GAM predicts that orthorhombic In$_{3}$AlAs$_{2}$Sb$_{2}$ (space group Pmm2) (+1% uniaxial strain along [010]) (remark: without LO-TO splitting) has a top optical phonon of 296 cm⁻¹.

N12 predicts that orthorhombic ordered NbAs$_{0.125}$P$_{0.875}$ (space group Cmm2) (at 3 GPa) has a volume of 15.1 Å³ per atom.

mBEEF gives rhombohedral MgGe$_{2}$ (space group R$\bar{3}$m) a density of states within about 0.4 eV of the Fermi level of 0.241 states/eV per atom.

TASK predicts that trigonal TlHgInCl$_{6}$ (space group P312) has a calculated smallest direct gap of 3.860 eV.

HSE predicts that Cd2SnO4 (space group C2/m) has a calculated band gap of 1.95 eV.

r2SCAN+rVV10 gives rhombohedral TiSe$_{2}$ (space group R3m) a density of states within about 0.2 eV of the Fermi level of 0.471 states/eV per atom and a mean Fermi velocity of 1.348 10⁵ m/s.

GGA-PBEsol gives KSrMg4 (space group F-43m) a resistivity at 300 K of 24.0 μΩ cm.

HSE predicts that rhombohedral CsOsF$_{6}$ (space group R$\bar{3}$m) has a volume of 19.9 Å³ per atom.

PBEsol+DMFT predicts that tetragonal MnGaGe (space group P4/nmm) has a largest lasting moment of a d shell in the paramagnet of 2.407 μB and a largest instantaneous moment of a d shell of 2.901 μB.

r²SCAN gives triclinic ScZn$_{2}$SbS$_{5}$O (space group P1) (remark: doubtful) a mean electronic relative permittivity of 8.790 and a long-wavelength refractive index (mean over directions) of 2.965.

r²SCAN predicts that rhombohedral Ca$_{2}$CdTeO$_{6}$ (space group R3) has a calculated band gap of 2.73 eV. Experiment gives Ca2CdTeO6 (P21/c) a band gap of 3.9 eV (powder, diffuse reflectance).

r²SCAN gives monoclinic Rb$_{2}$HOBr (space group P2$_{1}$/m) (-0.5% uniaxial strain along [001]) an energy relative to the unstrained cell of 0.046 meV/atom and a uniaxial stress, positive in tension of -0.113 GPa.

GGA-PBEsol gives trigonal V$_{3}$S$_{5}$Se (space group P3m1) a net moment of 0.23 μB per atom.

GGA-PBEsol gives tetragonal ZnAl$_{2}$SnN$_{4}$ (space group I$\bar{4}$2m) an energy of formation of -0.74 eV per atom.

TM gives monoclinic Cs$_{2}$AcLaSe$_{4}$ (space group P2/m) a volume of 36.7 Å³ per atom.

r2SCAN+D3(BJ) predicts that trigonal PtSnTe$_{3}$S (space group P3m1) (-0.5% uniaxial strain along [11-20]) has a mean transverse strain of 0.257 %.